Computed values

r2SCAN run on SnInMn4MoNb in P4/mmm finished: formation energy = -0.02 eV atom⁻¹
r2SCAN+rVV10 run on Sn2Ge2Sb5 in P-3m1 finished: decomposition energy (negative if stable) = 22 meV/atom, DOS(E_F) = 0.04 per eV per atom
r2SCAN run on holmium chromate in P2_1/c (remark: 4f moments left out) finished: net spin moment = 0.17 μB per atom
HSE06 run on Mn6As2Te3 in Cmme finished: calculated E_gap = 1.66 eV
r2SCAN run on YGa3O6 in P42/nmc finished: formation energy = -2.51 eV atom⁻¹
r2SCAN run on SrY3HfN5 in P3m1 finished: net spin moment = 0.00 μB per atom
r2SCAN run on ZrNb2O5 in P-1 finished: net spin moment = 0.00 μB per atom
r2SCAN run on Mn3CrTe6 in P-31c, (2-1-12) surface finished: work function Φ = 5.03 eV
r2SCAN run on Ga7B3 in C2/m finished: formation energy = 0.10 eV atom⁻¹
HSE06 run on Rb3AsSe4 in Pnma finished: calculated smallest direct band-gap energy E_g,dir = 2.34 eV, mass density = 3.71 g/cm^3, decomposition energy (negative if stable) = -32 meV/atom
r2SCAN+U run on MoFe2O6 in Pbcn finished: site magnetic moment (max.) = 3.79 μ_B, magnetization = 0.00 T, E(lowest non-FM order) − E(FM) = -218 meV per magnetic atom
r2SCAN+rVV10 run on CuAgI2 in I-42d finished: net spin moment = 0.00 μB per atom
PET-MAD, harmonic, on a structure that the potential relaxed and DFT didn't run on ZrB3 in P-3m1 finished: frequency of the softest zone-centre optic mode with a machine-learning interatomic potential (negative when imaginary) = 61 1/cm, maximum phonon frequency at Γ from a machine-learned interatomic potential (no NAC) = 1027 1/cm, lowest phonon frequency at cell-doubling wavevectors from a machine-learning potential (negative if imaginary) = 30 1/cm, frequency of the most unstable phonon mode with a machine-learned interatomic potential (negative, or 0 if all modes are stable) = 0 1/cm, maximum phonon frequency (machine-learning potential) = 1027 1/cm, ⟨ω_ph⟩ (ML potential) = 510 1/cm
r2SCAN run on GaCo2B in C2/c finished: calculated E_gap = 0.00 eV
r2SCAN+U run on MnCuO2 in C2/c finished: mass density = 5.38 g/cm^3, decomposition energy (negative if stable) = 9 meV/atom; vs expt.: MnCuO2 (crednerite, C2/m): density = 5.3 g/cm³
r2SCAN+U run on MgMn5Cr(PO4)6 in P1 finished: calculated smallest direct band-gap energy E_g,dir = 1.13 eV
r2SCAN+rVV10 run on RuLaF7 in P2/c (remark: the magnetic order is undecided) finished: site magnetic moment (max.) = 1.14 μ_B, magnetization = 0.00 T, E(lowest non-FM order) − E(FM) = -1 meV per magnetic atom
HSEsol run on VAg2Cs4PS8 in P1 finished: mean atomic volume = 30.8 Å^3/atom
r2SCAN run on SrTeF6 in P4/nmm finished: mean atomic volume = 15.2 Å^3/atom
r2SCAN run on InMg2C in P4/mmm finished: net spin moment = 0.00 μB per atom
r2SCAN run on Na2RuTaO6 in P21/c finished: site magnetic moment (max.) = 1.35 μ_B, magnetization = 0.00 T, E(lowest non-FM order) − E(FM) = -174 meV per magnetic atom
rev-vdW-DF2 run on nitrogen dioxide in P2_1 finished: mean atomic volume = 13.0 Å^3/atom; vs expt.: NO2 (P21/c): volume = 13.54 Å³/atom (228 K, diffraction)
r2SCAN run on Fe3N3H2 in P-1 finished: mass density = 4.18 g/cm^3, E_coh = 4.13 eV atom⁻¹
r2SCAN run on PbPd9 in P4/mmm finished: incompressibility = 166 GPa